Ta2WS4Te2 in No. 156 by HSE06+D3(BJ) (remark: doubtful: it includes the strain energy of another functional's geometry) → ΔHf -0.83 eV per atom
Nb2MoWSe8 in Pm, +1% biaxial strain in the (001) plane by rSCAN → D(E) averaged from about 0.4 eV below to about 0.4 eV above EF 0.380 states/eV per atom
Ag2TeI6 in R-3 by HSE06+D3 → single-crystal elastic constant C33 10.73 GPa, single-crystal elastic constant C44 3.18 GPa, νH 0.295
C6H3Cl3 in No. 15, -2.4% biaxial strain in (001), no Poisson relaxation by DSH → calculated bandgap energy 6.48 eV
MgGeN2 in No. 166, uniaxial strain ∥ [1-100]: +0.5% by WC → calculated bandgap energy 2.48 eV [experiment: MgGeN2 (Pna21): band gap = 4.28 eV (film, optical transmittance)]
α-SnSe by HSE06 → calculated Eg^dir 1.412 eV [experiment: smallest direct gap = 1.06 eV (orthorhombic layered, single crystal, 300 K, spectroscopic ellipsometry)]
Cs4IrS4 in No. 12, uniaxial strain ∥ [100]: +3% by HLE17 (remark: not the ground state) → largest local magnetic moment (spin contribution) 0.381 μB
C12H10Cl2ZnN2O4 in P-1, +3% uniaxial strain along [100] by rVV10 (remark: doubtful) → CBM effective mass 3.39 m_e
TaCu in No. 166 by AM05 → reflectivity at 589 nm 68.98 %, refractive index at a wavelength of 589 nm 2.909, absorption index k at 589 nm 4.715, refractive index at a wavelength of 193 nm 1.298, absorption index k at 193 nm 2.262
RbCdBiBr6 in No. 149, constrained to the CsCdBiBr6 lattice by r2SCAN → B0 9 GPa
CuHg2ScSe4 in No. 8 by PET-OMAD-S (machine-learned potential) → B0 52 GPa
In3Sb2As in No. 139, uniaxial strain ∥ [110]: +0.8% by AM05 → D(E) averaged from about 0.2 eV below to about 0.2 eV above EF 0.582 states/eV per atom